DFT results

According to DFT-PBEsol, TaVC2 [P4/mmm] (on the lattice of TaNbC2) has a theoretical band-gap energy of 0.00 eV. At the WC level, trigonal Cd3SeTe2 [P-3m1, #164] (external pressure of 4.5 GPa) shows an electronic density of states near the Fermi level (within about 0.2 eV) of 0.327 states/eV per atom. According to PBEsol0, tausonite (strontium titanate) has a theoretical band-gap energy of 3.94 eV. Experiment gives it a band gap of 3.2 eV (cubic perovskite). According to DFT (r2SCAN), tetragonal CdO4Sn2Zn [P4/mmm, #123] (remark: doubtful: it includes the strain energy of another functional's geometry) has an E_form of -0.94 eV atom⁻¹. At the DFT (LDA) level, orthorhombic AlGaInSb3 [Imm2, #44] (remark: doubtful: the gap is so narrow that the bands may be inverted) shows an electron effective mass of 0.03 m_e. According to PET-OMat-S (machine-learned potential), NiCu4 [R-3m] (-2.4% uniaxial strain along [0001]) has an elastic strain energy of 4.852 meV atom⁻¹ and a uniaxial stress σ (positive in tension) of -5.631 GPa. At the DFT (r2SCAN) level, tetragonal C3Nb2W2 [I4/mmm, #139] shows a theoretical band-gap energy of 0.00 eV. According to PET-OMat-S (machine-learned potential), ThCr2Si2-type Co2LaSi2 [I4/mmm, #139] has an E_form of -0.73 eV atom⁻¹. At the DFT (r2SCAN) level, cubic Ni3Sb4Zr3 [I-43d, #220] (external pressure of 5 GPa) shows a lowest optical phonon frequency at Γ (imaginary shown as negative) of 96.84 cm⁻¹. According to mBJ, orthorhombic titanium orthosilicate (TiSiO4) [Cmmm, #65] has an electron effective mass of 1.11 m_e. According to DFT-PBEsol, RuNb2N3 [P-3m1] has an electronic density of states near the Fermi level (within about 0.2 eV) of 0.359 states/eV per atom. According to PBE+D3(BJ), hexagonal NbSe4W [P-6m2, #187] (-1.2% equibiaxial strain in (0001)) has a relative change in the (0001) interplanar spacing of 0.394 %. According to DFT (r2SCAN), trigonal Bi2SbTe3 [P-3m1, #164] has a mass per unit volume of 7.851 g cm⁻³, a mean nearest-neighbour distance of 3.198 Å, a lattice constant a of 4.757 Å, a c of 9.958 Å and a mean distance d_avg of the 6 nearest atoms from the Te site of 3.209 Å. At the PBE+U level, orthorhombic Lu2Mn4O11Sr2 [Cmmm, #65] shows an E_form of -2.75 eV atom⁻¹. At the DFT-PBEsol level, hexagonal HfN2W [P-6, #174] shows an electronic density of states near the Fermi level (within about 0.4 eV) of 0.152 states/eV per atom. According to DFT-PBEsol, hexagonal As2Se3V3 [P-62m, #189] (remark: not the ground state) has an electronic density of states near the Fermi level (within about 0.2 eV) of 0.782 states/eV per atom, a near-EF spin polarization of 37.98 % and a maximum site-projected spin moment of 0.920 μB. According to DFT-PBE, tetragonal AlV2 [P42/mnm, #136] has a lattice constant a of 9.393 Å, a c of 4.755 Å, a mass per unit volume of 5.101 g cm⁻³, a mean nearest-neighbour distance of 2.478 Å, a minimum first-shell distance around Al of 2.568 Å and a distance from Al to its farthest first-shell neighbor of 2.848 Å. At the DFT (LDA) level, tetragonal Ba4Cr2MoO12W [I4/mmm, #139] (remark: not the ground state) shows a mass per unit volume of 7.684 g cm⁻³, a mean nearest-neighbour distance of 2.095 Å, a lattice constant a of 5.589 Å, a c of 15.57 Å and a mean distance d_avg of the 12 nearest atoms from the Ba site of 2.783 Å. According to PET-OMat-S (machine-learned potential), trigonal CdPbSeTe [P3m1, #156] has a cell volume per atom of 37.7 Å³/atom. At the GLLB-SC level, an isolated sheet of GaInSe2 shows an electron effective mass of 0.18 m_e. According to DFT (LDA), tetragonal Ba3HfO9Sn2 [P4/mmm, #123] (under uniaxial strain of +1% in the [110] direction) has a theoretical band-gap energy of 1.25 eV. At the DFT-PBEsol level, Mg2Zn3S4Se [R3m] (+3% uniaxial strain along [11-20]) shows a theoretical minimum direct energy gap of 1.676 eV. At the DFT-PBE level, τ-boride B6Co21Ta2 shows a cell volume per atom of 9.9 Å³/atom. According to DFT (r2SCAN), orthorhombic Co2CuNi [Pmm2, #25] (-2.4% equibiaxial strain in (001)) has an electronic density of states near the Fermi level (within about 0.2 eV) of 0.847 states/eV per atom, a mean Fermi speed of 3.174 10⁵ m/s, a near-EF spin polarization of -67.69 %, a maximum site-projected spin moment of 1.897 μB, an elastic strain energy of 14.26 meV atom⁻¹ and a ⟨σ∥⟩ (tension positive) of -8.921 GPa. According to DFT-PBEsol, Ca6As2Cl3Br3 [P-4m2] has a directionally averaged hole effective mass (harmonic mean) of 0.363 m_e. At the PET-MAD-S 1.6 (machine-learned potential) level, tetragonal NbTaTe8 [P422, #89] (remark: without LO-TO splitting) shows a top zone-centre optical mode of 201 cm⁻¹. According to DFT-PBEsol, monoclinic Nb2W5 [C2/m, #12] (under uniaxial strain of +2% in the [100] direction) has a lattice constant a of 9.731 Å, a b lattice parameter of 4.467 Å, a c of 5.249 Å, a mass per unit volume of 16.17 g cm⁻³, a mean nearest-neighbour distance of 2.734 Å and a minimum first-shell distance around Nb of 2.737 Å. At the DFT-PBEsol level, SnS [Pnma] (-1.6% biaxial strain in the (010) plane) (remark: doubtful) shows an orientationally averaged electronic relative permittivity εr,∞ of 20.48 and a n_avg (long-wavelength limit, mean over directions) of 4.526. As measured, SnS (Pnma) has a refractive index of 3.6 (single crystal, doped, infrared reflectivity). As measured, unstrained SnS (Pnma) has an electronic permittivity of 14 (single crystal, along c, 300 K, oscillator fit to polarised far-infrared reflectivity). At the DFT (r2SCAN) level, a sheet of ScGe2SbS5 shows a directionally averaged hole effective mass (harmonic mean) of 0.514 m_e. At the PBE+D3(BJ) level, trigonal Al4SSe3 [P3m1, #156] (-1% equibiaxial strain in (0001)) shows a theoretical band-gap energy of 1.29 eV. According to DFT (r2SCAN), monoclinic AsB2N [Pm, #6] has a minimum first-shell distance around As of 1.933 Å and a distance from As to its farthest first-shell neighbor of 2.287 Å. According to DFT-PBEsol, hexagonal AlBaGe [P-6m2, #187] has a cell volume per atom of 27.5 Å³/atom.